hybrid DFT (HSE06) predicts that Na2MgHfTe4 (P2/m) has a calculated direct band gap of 0.930 eV.

hybrid DFT (HSE06) predicts that CaHN (Pnma) (on the lattice of SrHN) has a calculated direct band gap of 2.918 eV.

r2SCANh predicts that Ga3AlSb4 (P-43m) (at 4 GPa) has a calculated direct band gap of 1.429 eV.

M05 gives Cd5SSe2Te2 (R3m) a calculated direct band gap of 2.027 eV.

evGW@r2SCAN gives Sr2NCl (P6_3/mmc) (on the lattice of Ca2NCl) a calculated direct band gap of 3.057 eV.

hybrid DFT (HSE06) gives Cu2HgBrCl2I (P1) (+0.8% biaxial strain in the (001) plane) a calculated direct band gap of 1.765 eV, an elastic strain energy of 0.249 meV per atom and a mean biaxial stress (tension positive) of 0.175 GPa.

mTASK predicts that NaBeSb (P-6m2) has a calculated direct band gap of 2.781 eV.

When unstrained LaNbO4 (monoclinic fergusonite, C2/c) is measured, the band gap is 4.35 eV (powder, UV-vis diffuse reflectance). hybrid DFT (HSE06) predicts that fergusonite LaNbO4 (C2/c) (+1.6% uniaxial strain along [001], other dimensions held) has a calculated direct band gap of 5.408 eV.

DFT (LDA) predicts that zinc-blende SiGe (F-43m) (+3.6% uniaxial strain along [001]) has a calculated direct band gap of 1.398 eV.

M06-SX gives In2Ga2P3Sb (Cmm2) a calculated direct band gap of 0.786 eV.

HSE06+D3 predicts that SrZnAsI (R-3m) has a calculated direct band gap of 1.276 eV.

DD-RSH-CAM predicts that SrPbTi2O6 (Pmm2) (on the lattice of CaPbTi2O6) has a calculated direct band gap of 5.164 eV.

hybrid DFT (HSE06) gives ScNaTe2 (R3m) (on the lattice of ScAgTe2) a calculated direct band gap of 2.368 eV.

When Ge0.75Sn0.25S (Pnma) is measured, the smallest direct gap is 1.43 eV (nanostructure, diffuse reflectance). hybrid DFT (HSE06) gives SnGe3S4 (Pm) a calculated direct band gap of 1.782 eV.

rSCAN predicts that BaSrAgBi (F-43m) has a calculated direct band gap of 0.695 eV.

DD-RSH-CAM gives NaCaLaF6 (P3) (-1% biaxial strain in the (0001) plane) a calculated direct band gap of 13.59 eV.